DFT results

| Compound | Space group | System | experiment | Functional | Remark | Result |
|---|---|---|---|---|---|---|
| Mg₂CdZnS₄ | No. 6 | substitutional Cl on the S site (next to 3 Mg and 1 Zn), 1 in every 16 substituted | - | PW91 | - | theoretical largest spacing between adjacent energy levels near the Fermi level 1.980 eV; theoretical energy of the lowest unoccupied state relative to the highest occupied state 0.000 eV |
| fluorite-type PtGa2 | Fm-3m | neutral Pt interstitial, 24-atom cell, Pt-rich | - | revPBE | doubtful: it includes the strain energy of another functional's geometry | ΔE_f 0.02 eV |
| In3Al2As5 | Imm2 | (100) surface, 6.3 Å film | - | PBE+D3 | - | valence band maximum below the vacuum level 5.07 eV |
| HfZrVN₃(112̄0) | No. 156 | 6.3 Å thick layer | - | r2SCAN meta-GGA | doubtful | DOS within ~0.2 eV of E_F 0.530 states/eV per atom |
| Hf2GeSiO8 | I-4 | - | - | GGA-PBEsol | doubtful | harmonic average of the effective mass of holes over crystal directions 1.415 m_e |
| Cd₂HgSeTe₂ | No. 44 | - | - | DFT-LDA | doubtful: it includes the strain energy of another functional's geometry | E_f -0.24 eV/atom |
| Ca₃AsCl₃ | No. 221 | neutral interstitial Cl, 28-atom cell, chemical potentials of the pure elements | - | DFT-LDA | - | ΔE_f -0.87 eV |
| YSc₂N₃ | No. 63 | - | - | GGA-PBE | - | E_f -1.77 eV/atom |
| trigonal Se | P3221 | neutral O interstitial, 27-atom cell | - | GGA-PBEsol | - | maximum host-atom displacement Δr_max 0.417 Å |
| In₂AlP₃ | No. 156 | - | - | r2SCAN meta-GGA | - | unit-cell parameter a 4.071 Å; unit-cell edge length c 9.986 Å |
| LiAlO2 | P41212 | Zn substituting for Li, 1 in 8 | - | GGA-PBEsol | - | theoretical largest spacing between adjacent energy levels near the Fermi level 3.865 eV; theoretical energy of the lowest unoccupied state relative to the highest occupied state 0.000 eV |
| ZrO2 | - | (010) film, about 10 Å thick, with Se for the outermost O | - | HSE06@PBE | - | theoretical smallest direct gap 3.277 eV |
| HfZrTiSnS₈ | - | 2D form | - | GGA-PBE | - | harmonic average of the effective mass of holes over crystal directions 0.353 m_e |
| Ti₂AuCu | No. 99 | - | - | PW91 | - | DOS within ~0.2 eV of E_F 0.555 states/eV per atom; average Fermi velocity 3.928 10⁵ m/s |
| Sn₂S₃Te | No. 11 | - | - | PBE+D3(BJ) | - | mean separation ⟨d⟩ between tellurium and its 3 closest neighbors 2.933 Å |
| LaIrP | No. 109 | substitutional Se on the P site, 1 in every 10 substituted | - | GGA-PBE | doubtful: it includes the strain energy of another functional's geometry | energy of substitution 0.28 eV |
| TiBr₂Cl₂ | No. 5 | - | - | DFT-LDA | - | electron band mass 2.93 m_e |
| SiCO4 | C2221 | - | - | SevenNet-0+D3(BJ) (machine-learned potential) | - | Voigt–Reuss–Hill shear modulus 58.20 GPa; VRH-averaged elastic modulus E 128.0 GPa; ν (Hill average) 0.099; polycrystalline P-wave velocity 6.791 km s⁻¹; speed of sound (shear waves, polycrystal) 4.530 km s⁻¹; Debye temperature from elastic constants 680.7 K |
| B₄N₂AsP(112̄0) | No. 160 | 5.9 Å thick layer | - | BLYP | - | valence band maximum below the vacuum level 4.70 eV |
| Hf₂SSe₂Te | No. 156 | - | - | PBE+D3(BJ) | - | stiffness matrix element C44 13.91 GPa; ν (Hill average) 0.206 |
| Ta2WMoS8 | P1 | P substituting for S (site 2 of 8), 1 in 16 | - | GGA-PBE | - | DOS within ~0.4 eV of E_F 0.465 states/eV per atom |
| 3R-MoTe₂ | - | 2D form, 3-layer | MoTe2 (P63/mmc): electron affinity = 4.14 eV (film, 5.6 nm, UPS valence edge combined with the Tauc gap) | rev-vdW-DF2 | doubtful | electron affinity χ 4.05 eV |
| V2Mo8Ge3Si3 | C2 | - | - | GGA-PBE | - | DOS within ~0.4 eV of E_F 0.668 states/eV per atom |
| Ge₄TeSe₃ | No. 160 | substitutional P on the Te site, 1 in every 4 substituted | - | rSCAN | - | theoretical energy of the lowest unoccupied state relative to the highest occupied state 0.000 eV |
| TiO₂(B) | No. 12 | (100)-oriented surface, 5.8 Å thick layer | TiO2 (phase not stated): ionisation energy = 7.3 eV | DFT-LDA | - | valence band maximum below the vacuum level 8.27 eV |
| GaN | - | (110) film, about 8 Å thick | - | HSE06@PBE | - | theoretical band gap 2.55 eV |
| SnCoO2 | R-3m | In substituting for Sn, 1 in 7 | - | GGA-PBEsol | - | unit-cell parameter a 2.960 Å; unit-cell edge length c 19.03 Å; average nearest-neighbor distance at the 2-coordinate dopant site 2.271 Å; volumetric strain based on volume per atom -0.448 % |
| chalcopyrite CdGeP₂(110) | No. 122 | 8.1 Å thick layer | - | r2SCAN meta-GGA | - | valence band maximum below the vacuum level 5.56 eV |
| KLaTi₂O₆ | No. 123 | neutral O-site vacancy (site 3 of 3), 40-atom cell, chemical potentials of the pure elements | - | vdW-DF | doubtful: it includes the strain energy of another functional's geometry | ΔE_f 6.42 eV |
| Sb₄S₃Se₃ | No. 10 | 2D form, 1L | Sb4S3Se3 (alloy, Pnma): band gap = 1.33 eV (nanostructure, optical absorption) | HSE06@PBE | - | theoretical smallest direct gap 1.194 eV |
| TaMoN(100) | No. 129 | 4.6 Å thick layer | - | SevenNet-0 (machine-learned potential) | - | surface energy γ 2.44 J/m² |
| SnPtSe₄ | No. 164 | substitutional P on the Se site (next to 3 Pt), 6.25% P-doped | - | PBE+D3(BJ) | - | DOS within ~0.4 eV of E_F 0.254 states/eV per atom |